Calculated properties

1. FeNi7 (Cmmm), -2.4% uniaxial strain along [001]: EAM (force field) energy relative to the unstrained cell 4.649 meV/atom, uniaxial stress, positive in tension -5.886 GPa
2. 2H-WSSe: GFN1-xTB (tight binding) volume 18 Å³ per atom
3. Hf3S3Te2Se (P31m), +2% uniaxial strain along [11-20]: PBE+D3(BJ) (remark: doubtful) density of states within about 0.2 eV of the Fermi level 0.073 states/eV per atom
4. TaHf2C2Si (P3m1): PET-OMat-S (machine-learned potential) elastic constant C44 145.4 GPa, Poisson's ratio (Hill average) 0.247, longitudinal speed of sound in a polycrystal 5.580 km/s, transverse speed of sound in a polycrystal 3.236 km/s, elastic Debye temperature 443.4 K
5. Sr2ZrSnO6 (I4/m): rigid-ion Morse (force field) lowest optical phonon at the zone centre (negative if imaginary) -45.41 cm⁻¹
6. anatase-type ZrO2 (I41/amd), -2% biaxial strain in the (110) plane: rigid-ion Morse (force field) energy relative to the unstrained cell 7.604 meV/atom, mean in-plane stress, positive in tension -4.310 GPa
7. Li6CTe (P-6m2): PET-OMat-S (machine-learned potential) volume 15 Å³ per atom
8. Zr3Al3C5 (P6_3/mmc), -1.2% biaxial strain in the (11-20) plane: PBEsol density of states within about 0.4 eV of the Fermi level 0.095 states/eV per atom, energy relative to the unstrained cell 4.943 meV/atom, mean in-plane stress, positive in tension -5.511 GPa
9. VO2 (I4/m), at 5 GPa: PBE (remark: doubtful: the average over energy may be far from the value at the Fermi level itself, and can even change the other way) density of states within about 0.4 eV of the Fermi level 0.456 states/eV per atom, spin polarisation near the Fermi level 88.82 %
10. δ-MoN (P6_3mc), +1.5% biaxial strain in the (0001) plane: PBEsol density of states within about 0.4 eV of the Fermi level 0.389 states/eV per atom, energy relative to the unstrained cell 7.970 meV/atom, mean in-plane stress, positive in tension 9.141 GPa
11. Tl6VNbO8 (Amm2), -0.8% biaxial strain in the (001) plane: PBE lattice constant a 11.04 Å, lattice constant b 8.376 Å, lattice constant c 7.509 Å, density 7.168 g/cm³, mean distance to the nearest neighbour 2.090 Å, shortest distance from Tl to its first shell of neighbours 2.488 Å
12. GaS (R-3m), -2.4% biaxial strain in the (0001) plane: r2SCAN+rVV10 volume 21 Å³ per atom; vs experiment: unstrained GaS (P63/mmc): volume 21.57 Å³/atom (diffraction)
13. BaCaTi2O6 (P4/mmm), +2.4% biaxial strain in the (110) plane, other dimensions held: LDA mean distance to the nearest neighbour 2.109 Å, shortest distance from Ba to its first shell of neighbours 2.743 Å, longest distance from Ba to its first shell of neighbours 2.869 Å
14. GaAlP2 (R3m): PET-OMat-S+D3(BJ) (machine-learned potential) shear modulus (Hill average) 49.15 GPa, Young's modulus (Hill average) 123.6 GPa, elastic constant C11 160.1 GPa, elastic constant C12 52.33 GPa, elastic constant C13 42.26 GPa, elastic constant C33 169.6 GPa
15. ScVAs3I3 (Pm), +1.2% biaxial strain in the (001) plane: PBE+D3(BJ) volume 28 Å³ per atom
16. rhombohedral Sb, +2.25% biaxial strain in the (0001) plane: LDA energy relative to the unstrained cell 8.587 meV/atom, mean in-plane stress, positive in tension 2.268 GPa
17. Au2Cl3 (R-3c): revPBE density of states within about 0.2 eV of the Fermi level 0.880 states/eV per atom
18. NbMoO4 (Pmn21): r2SCAN volume 11 Å³ per atom
19. CaGa2 (R-3m), on the lattice of CaSi2: WC density of states within about 0.2 eV of the Fermi level 0.763 states/eV per atom, mean Fermi velocity 5.340 10⁵ m/s
20. Mg2Zn2SeTe3 (Fmm2): r2SCAN hole mass (harmonic mean over directions) 0.388 m_e
21. Pb3Nb2SnO9 (Pm): rSCAN (remark: doubtful) hole mass (harmonic mean over directions) 1.626 m_e
22. Nb2C (Pnma), +1.6% uniaxial strain along [010]: vdW-DF-cx calculated band gap 0.0 eV; vs experiment: unstrained NbC0.5 (alloy, orthorhombic): band gap 0 eV (a metal, no gap)
23. ordered Ba0.75Ca0.25Si2 (Cmmm): PBEsol formation energy -0.4 eV per atom
24. SnBi4Te7 (P-3m1), +1.2% biaxial strain in the (0001) plane: GFN1-xTB (tight binding) volume 30 Å³ per atom
25. MgTl2N2 (R-3m): PBE density 9.456 g/cm³, mean distance to the nearest neighbour 2.346 Å, lattice constant a 3.432 Å, lattice constant c 23.81 Å, mean distance from the Tl site to its 3 nearest neighbours 2.357 Å
26. CSi5 (Imm2): LDA bulk modulus 120 GPa
27. zinc-blende CdTe, -1% biaxial strain in the (110) plane: B3LYP calculated smallest direct gap 1.899 eV; vs experiment: unstrained CdTe (F-43m): band gap 1.4 eV (298 K, direct)
28. Hf2TiSnS8 (Cm): PBE+D3(BJ) volume 21 Å³ per atom
29. ordered In0.25Ga0.75Te (P3m1): PET-OMat-S+D3(BJ) (machine-learned potential) shear modulus (Hill average) 16.25 GPa, Young's modulus (Hill average) 40.74 GPa, elastic constant C11 65.37 GPa, elastic constant C12 21.40 GPa, elastic constant C13 12.12 GPa, elastic constant C33 37.75 GPa
30. MoW2Se9 (Cmmm): PBEsol (remark: without LO-TO splitting) highest zone-center phonon 264 cm⁻¹
31. In5N2P3 (Cm): PBEsol (remark: doubtful: it relaxed to a cell whose proportions differ from the given one's by over 8%) density of states within about 0.2 eV of the Fermi level 0.096 states/eV per atom
32. YInN2 (P4/nmm), -1.6% uniaxial strain along [110]: PBE energy relative to the unstrained cell 2.520 meV/atom, uniaxial stress, positive in tension -3.605 GPa